Calculated properties

LaScIn4 (space group P6/mmm) by PBEsol -> volume 24.7 Å³/atom
Y2ScInN4 (space group Cmmm), -3% uniaxial strain along [010] by PBEsol -> calculated smallest direct gap 0.607 eV
3C-SiC (space group F$\bar{4}$3m, cubic), (111) biaxial strain, ε = +3% by WC -> volume 11.0 Å³/atom [experiment: unstrained SiC (F-43m): volume 10.35 Å³/atom (diffraction)]
ordered Cd$_{0.75}$Hg$_{0.25}$S$_{0.5}$Se$_{0.5}$ (space group R3m, rhombohedral), (10$\bar{1}$0) biaxial strain, ε = +2% by r2SCAN (remark: without LO-TO splitting) -> highest zone-center phonon 277 cm-1
ordered Ga$_{0.8}$Al$_{0.2}$P$_{0.4}$Sb$_{0.6}$ (space group Cm, monoclinic) by PBEsol -> electron effective mass 0.20 m_e
MgCuNiAl (space group F$\bar{4}$3m, cubic) by r2SCAN -> density 5.479 g/cm³, mean distance to the nearest neighbour 2.575 Å, lattice constant a 5.947 Å, mean distance from the Cu site to its 8 nearest neighbours 2.575 Å
Mg$_2$ZnCu$_2$O$_5$ (space group Imm2, orthorhombic) by MACE-MPA-0 (machine-learned potential) -> volume 12.2 Å³/atom
Cu$_2$CaGeTe$_4$ (space group I$\bar{4}$2m, tetragonal), (100) biaxial strain, ε = -2.4% by LDA -> energy relative to the unstrained cell 2.999 meV/atom, mean in-plane stress, positive in tension -0.689 GPa
Bi2O2Se (space group I4/mmm) by HSE06 -> calculated smallest direct gap 2.205 eV
Zr$_2$RhNiCu$_2$Al$_2$ (space group P$\bar{4}$m2, tetragonal) by PET-OMat-S (machine-learned potential) (remark: doubtful: the cell is unstable against strain in DFT) -> bulk modulus 143 GPa
wurtzite GaAs, (11$\bar{2}$0) biaxial strain, ε = -1.5% by Tersoff (force field) (remark: without LO-TO splitting) -> highest zone-center phonon 358 cm-1 [experiment: GaAs (P63mc): highest zone-centre phonon 267 cm⁻¹ (nanostructure, Raman scattering at room temperature)]
NaSrTlCl$_6$ (space group P312, trigonal) by PBEsol (remark: doubtful) -> hole mass (harmonic mean over directions) 1.788 m_e
ordered AlP$_{0.2}$Sb$_{0.8}$ (space group I$\bar{4}$, tetragonal), (001) biaxial strain, ε = +1.2% by PBEsol -> energy relative to the unstrained cell 2.037 meV/atom, mean in-plane stress, positive in tension 1.007 GPa
SrO$_2$ (space group Pa$\bar{3}$, cubic) by HSE06 -> volume 15.9 Å³/atom [experiment: SrO2 (I4/mmm): volume 13.76 Å³/atom (diffraction)]
Ag2CdSiSSe3 (space group Cm), +2% biaxial strain in the (001) plane, other dimensions held by SevenNet-0 (machine-learned potential) (remark: without LO-TO splitting) -> highest zone-center phonon 428 cm-1
NbCu$_3$ (space group P4/mmm, tetragonal) by HSE06 (remark: doubtful: it includes the strain energy of another functional's geometry) -> formation energy 0.11 eV/atom
VCu$_3$ (space group Pm$\bar{3}$m, cubic) by TM -> density of states within about 0.2 eV of the Fermi level 0.655 states/eV per atom, mean Fermi velocity 3.447 10⁵ m/s, spin polarisation near the Fermi level -12.49 %, largest spin moment on one atom 2.106 μB
Sr$_2$IrSnN$_2$ (space group Pmmm, orthorhombic) by MACE-MPA-0 (machine-learned potential) -> shear modulus (Hill average) 33.01 GPa, Young's modulus (Hill average) 83.85 GPa, Poisson's ratio (Hill average) 0.270, longitudinal speed of sound in a polycrystal 3.854 km/s, transverse speed of sound in a polycrystal 2.163 km/s, elastic Debye temperature 263.3 K
BaCaN4 (space group C2) by HSE06 -> density of states within about 0.2 eV of the Fermi level 0.333 states/eV per atom
ordered Rb$_{0.5}$K$_{0.5}$AuSe$_{0.5}$S$_{0.5}$ (space group Amm2, orthorhombic) by PBEsol -> hole mass (harmonic mean over directions) 0.786 m_e, shear modulus (Hill average) 6.73 GPa, Young's modulus (Hill average) 17.44 GPa, Poisson's ratio (Hill average) 0.295, longitudinal speed of sound in a polycrystal 1.981 km/s
TaVSn (space group Imma, orthorhombic) by LAK -> calculated band gap 0.00 eV
Ag$_3$Al (space group P6$_3$/mmc, hexagonal) by MS0 -> volume 16.3 Å³/atom
SrNiSn$_3$ (space group I4mm, tetragonal) by HISS+SOC -> density of states within about 0.2 eV of the Fermi level 0.260 states/eV per atom
ZnAs$_2$Te (space group R3m, rhombohedral) by rev-vdW-DF2 (remark: without LO-TO splitting) -> highest zone-center phonon 249 cm-1